Simulation summary

formula & symmetry & case & theory & remark & result & experiment \\
\hline
Bi2PdSn3Sr3 & P-62m & - & r²SCAN+SOC & - & density of states within about 0.2 eV of the Fermi level 0.448 states/eV per atom & - \\
BaCF2O3Zn & P6_3/m & substitutional H on the F site, on 1 of 12 sublattice sites & HISS & - & calculated widest gap near the Fermi level 7.044 eV; calculated gap between filled and empty levels 7.044 eV & - \\
AgCuIn2S4 & I-42m & (100) surface, 11.3-Å-thick slab & r²SCAN & - & ionization energy 6.05 eV & - \\
Pt2Sn5 & R-3m & - & r²SCAN & - & calculated band gap 0.00 eV & - \\
CrFeCo2 & P4/mmm & neutral Co-on-Cr antisite, 32-atom cell, from the pure elements & r²SCAN & doubtful: the run may have ended in a false, metastable or unconverged electronic or spin state & formation energy 4.29 eV & - \\
AlAu2Ca2 & C2/c & - & PET-OMat-S (machine-learned potential) & - & shear modulus (Hill average) 20.79 GPa; Young's modulus (Hill average) 55.27 GPa; Poisson's ratio (Hill average) 0.329; longitudinal speed of sound in a polycrystal 3.422 km/s; transverse speed of sound in a polycrystal 1.726 km/s; elastic Debye temperature 200.2 K & - \\
In4La2MgZn3 & P-4m2 & neutral Zn-on-In antisite defect (site 1 of 3), 30-atom simulation cell, with respect to the elemental phases & PET-OMat-S (machine-learned potential) & - & formation energy 0.16 eV & - \\
Al4Co2CuRu & C2/m & substitutional Mn on the Co site, on 1 of 8 sublattice sites & PBEsol & - & substitution energy 0.95 eV & - \\
SSeZr & Pmn2_1 & substitutional Te on the S site (site 2 of 2), 12.5% Te-doped & LDA & - & calculated widest gap near the Fermi level 0.244 eV; calculated gap between filled and empty levels 0.244 eV & undoped SSeZr (alloy, P-3m1): band gap 1.32 eV (optical absorption) \\
Na2S2SbScSe2 & P2/m & - & WC & - & volume 22.6 Å³/atom & - \\
Co3Nb & Fmmm & - & r²SCAN & - & density of states within about 0.4 eV of the Fermi level 0.889 states/eV per atom; spin polarisation near the Fermi level -62.63 %; largest spin moment on one atom 1.269 μB & - \\
Ca4NSb2 & - & (100) surface slab, ~10 Å thick, indexed on the ordered crystal's axes, outermost Ca replaced by Zn & r²SCAN & - & work function 3.03 eV & - \\
Cr3Rh4 & I4/mmm & (100) surface, 6.6 Å film & PBEsol & doubtful & work function 4.45 eV & - \\
A15 Ta3Au & Pm-3n & Zn substituting for Au, 1 in 8 & HISS & - & density of states within about 0.4 eV of the Fermi level 0.729 states/eV per atom & - \\
MoCu3Se4 & P-43m & S substituting for Se, 1 in 16 & MACE-MPA-0 (machine-learned potential) & - & substitution energy -0.17 eV & - \\
HfTa2Ge2 & P4/mbm & (100) surface, 10.4 Å film & r²SCAN+SOC & - & density of states within about 0.2 eV of the Fermi level 0.627 states/eV per atom & - \\
Au3Al2 & R-3m & neutral Al-on-Au antisite (12-fold site), 35-atom cell, Au-rich & SOGGA & doubtful: it includes the strain energy of another functional's geometry & formation energy 0.52 eV & - \\
Ru5YZr4 & P4/mmm & substitutional Hf on the Y site, on 1 of 4 sublattice sites & r²SCAN & - & lattice constant a 3.275 Å; lattice constant c 16.44 Å; mean distance from the doped site to its 14 nearest neighbours 3.055 Å; change in volume per atom -0.932 % & - \\
Sn5S6 & C2/m & - & r²SCAN & - & volume 26.8 Å³/atom & - \\
HfNb2MoC4 & C2/m & (010) surface, 4.7 Å film & PBEsol & - & work function 4.05 eV & - \\
Al2NP & Cm & (010) surface, 15.6-Å-thick slab & PBEsol & - & ionization energy 5.50 eV & - \\
Al8Cu & - & (100) surface slab, t_film ≈ 8 Å, surface ∥ parent {110}_cubic & r²SCAN & - & density of states within about 0.2 eV of the Fermi level 0.319 states/eV per atom & - \\
GdIr2Ti2 & Fmmm & - & SevenNet-0 (machine-learned potential) & doubtful: it relaxed to a cell whose proportions differ from the given one's by over 8% & shear modulus (Hill average) 34.47 GPa; Young's modulus (Hill average) 95.84 GPa; elastic constant C11 186.0 GPa; elastic constant C12 126.9 GPa; elastic constant C13 124.3 GPa; elastic constant C33 189.6 GPa & - \\
CuIr2Ta & P4/mmm & neutral Ta-on-Cu antisite defect, simulation box of 32 atoms & HSE06 & - & density of states within about 0.4 eV of the Fermi level 0.289 states/eV per atom & - \\
O2Sn & - & substitutional Sb on the Sn site in a sheet, on 1 of 12 sublattice sites & r²SCAN & - & calculated widest gap near the Fermi level 2.993 eV; calculated gap between filled and empty levels 0.000 eV & - \\
wurtzite-stannite Cu2HgS4Si & - & - & optPBE-vdW & - & calculated band gap 0.53 eV & - \\
Ti3PtC2 & P63/mmc & - & TM & - & density of states within about 0.4 eV of the Fermi level 0.541 states/eV per atom & - \\
Al2Co3Si & P4/mmm & - & PBEsol & - & bulk modulus 204 GPa & - \\
Li4Pt3Si & R32 & - & vdW-DF-C09 & - & density of states within about 0.4 eV of the Fermi level 0.255 states/eV per atom & - \\
AlPdZr2 & P4/mmm & (110) surface, 10.6-Å-thick slab & HSE12s & - & work function 3.84 eV & - \\
Cu5Rh & Cmmm & - & r²SCAN+SOC & - & density of states within about 0.4 eV of the Fermi level 0.513 states/eV per atom & - \\
GeLaMn & P4/nmm & neutral Mn-on-La antisite defect, 24-atom simulation cell, with respect to the elemental phases & r²SCAN & doubtful: it relaxed to a cell whose proportions differ from the given one's by over 8% & formation energy 2.57 eV & - \\